First-principles data

[r2SCAN] cubic AuNa3O (space group #221), +3% biaxial strain parallel to (001): V/N = 20 Å^3/atom
[r2SCAN] α-LiIO3, -0.8% biaxial strain parallel to (0001): V/N = 13 Å^3/atom; vs experiment: unstrained LiIO3 (P63): volume 13.44 Å³/atom (diffraction)
[AM05] tetragonal ZnCuZr2 (space group #123): V/N = 17 Å^3/atom
[PBEsol] Cd4SnTe5 (space group Immm): V/N = 28 Å^3/atom
[HISS] tetragonal Rh2IrTi3 (space group #123): V/N = 15 Å^3/atom
[rSCAN] tetragonal WNbC (space group #129): V/N = 13 Å^3/atom
[HSE06] tetragonal CuPt3Co2 (space group #123): V/N = 14 Å^3/atom
[PBEsol] trigonal Be5CaAs4 (space group #164): V/N = 15 Å^3/atom